Crystal, Space group, Case, Theory, Remark, Result, experiment
ordered CdSe0.5Te0.5, "P-4m2, #115", -, PBE, -, density 5.436 g/cm³; mean nearest-neighbour distance 2.747 Å; lattice constant a 4.540 Å; lattice parameter c 6.394 Å; minimum distance from Cd to any other atom 2.716 Å, -
ordered AlSe0.75S0.25, "P3m1, #156", "+1% uniaxial deformation along [11-20], cell otherwise fixed", PBE+D3(BJ), -, minimum optical phonon frequency ω_min at the Γ point (imaginary modes negative) 21.44 cm-1; mean electronic dielectric constant ε∞ 6.494, -
Al6AsSb5, Cm, -, PET-MAD-S 1.6 (machine-learned potential), without LO-TO splitting, maximum zone-center phonon frequency (no LO-TO splitting) 344 cm-1, -
1T-SnSe2, -, pressure: 2 GPa, PBE+D3(BJ), -, minimum optical phonon frequency ω_min at the Γ point (imaginary modes negative) 135.1 cm-1, -
NiCoHfY, "Pmc2_1, #26", "+2.4% uniaxial deformation along [100], cell otherwise fixed", PBE, -, DOS near EF (about ±0.2 eV) 0.778 states/eV per atom; strain energy per atom 3.784 meV per atom; uniaxial normal stress (compression negative) 3.331 GPa, -
MoSe2, -, "two-dimensional crystal, uniaxial ΔL/L0 = +1% along the in-plane direction orthogonal to a shortest lattice vector", PBE, -, ionisation energy 5.34 eV, -
Sc2InN3, P-3m1, -2% uniaxial strain along [0001], r2SCAN, -, static k value 39.4, -
Pt3VSe8, "P-3m1, #164", -, PBE, -, DOS near EF (about ±0.4 eV) 0.380 states/eV per atom; spin polarisation in the vicinity of the Fermi level 43.55 %; maximum site-projected spin moment 2.066 Bohr magnetons, -
Al12NiFe, "Amm2, #38", -, PBE, -, maximum site-projected spin moment 0.000 Bohr magnetons, -
VAgK2S4, "Fddd, #70", -, PBE, -, V/N 27.3 Å3/atom, volume 26.18 Å³/atom (diffraction)
CrVO4-type PVO4, Cmcm, spins ferromagnetic, PBEsol, -, lattice constant a 5.207 Å; length of lattice vector b 7.813 Å; lattice parameter c 6.277 Å; density 3.796 g/cm³; mean nearest-neighbour distance 1.607 Å, "PVO4 (Cmcm): a = 5.232, b = 7.774, c = 6.285 Å (diffraction, on the paper's own axes)"
fcc Fe, "Fm-3m, #225", -, r²SCAN+rVV10, not the ground state, magnetic moment 2.80 Bohr magnetons per atom, "Fe (fcc, Fm-3m): saturation moment per atom 2.5 μB (film, metastable fcc, epitaxial, high-spin, lattice constant 3.65 A)"
wurtzite AlSb, P63mc, +3% shear strain between [11-20] and [0001], HSE06@PBE, -, calculated bandgap 1.47 eV, unstrained AlSb (F-43m): band gap 1.65 eV (300 K)
TlGa2P3, I-4m2, -, PBE, -, ΔHf -0.18 eV per atom, -
L12 AgAu3, Pm-3m, -, EAM (force field), -, G_VRH 32.22 GPa; E_Hill 90.43 GPa; elastic stiffness coefficient c11 179.2 GPa; elastic stiffness coefficient c12 144.5 GPa; elastic stiffness coefficient c44 48.72 GPa; Poisson's ratio (Voigt–Reuss–Hill average) 0.403, -
AuAgCo2, "P-6m2, #187", uniaxially strained by +2.25% along [1-100], r2SCAN, -, DOS near EF (about ±0.2 eV) 0.647 states/eV per atom; spin polarisation in the vicinity of the Fermi level -57.50 %; maximum site-projected spin moment 2.049 Bohr magnetons, -
NbHfO4, "P-4m2, #115", uniaxially strained by +0.75% along [100], BLYP, -, DOS near EF (about ±0.2 eV) 0.685 states/eV per atom; strain energy per atom 0.450 meV per atom; uniaxial normal stress (compression negative) 1.676 GPa, -
Cs2Sn2Cl3Br3, P4mm, "+1.6% biaxial strain in the (110) plane, other dimensions held", LDA, -, me* 0.34 m₀, -
K2TaNbO6, R3m, -, PBEsol, -, V/N 12.7 Å3/atom, -
Cu7Ag2NiPt2, "Pmmm, #47", pressure: 4 GPa, PBEsol, -, calculated bandgap 0.00 eV, -
L12 PtFe3, -, -, PBEsol, -, incompressibility 192 GPa, -
Sn6ZnNi2, "P4/mbm, #127", -, PBE, -, magnetic moment 0.00 Bohr magnetons per atom, -
ScInSn, F-43m, -, PBEsol, -, calculated bandgap 0.00 eV, -
GaNaK2As2, "Ibam, #72", (001) plane strained biaxially by -3%, PET-OMat-S (machine-learned potential), -, V/N 27.2 Å3/atom, unstrained GaNaK2As2 (Ibam): volume 27.31 Å³/atom (diffraction)